SevenNet-l3i5+D3(BJ) (machine-learned potential) predicts that ZnTlAlO4 (R3m) has a volume per atom of 12 A^3/atom.
Measurements on unstrained MgTiO3 (R-3) find a volume of 10.26 Å³/atom (diffraction). PET-OMat-S (machine-learned potential) gives geikielite (MgTiO3) (R-3) (-1% uniaxial strain along [11-20]) a volume per atom of 11 A^3/atom.